wurtzite AlAs (P63mc) (-3% biaxial strain in the (10-10) plane) was studied in AM05 (remark: without LO-TO splitting), where its highest optical phonon frequency at Γ equals 381 1/cm. Experimentally, unstrained AlAs (zinc blende, F-43m) has a highest zone-centre phonon of 363 cm⁻¹ (Raman).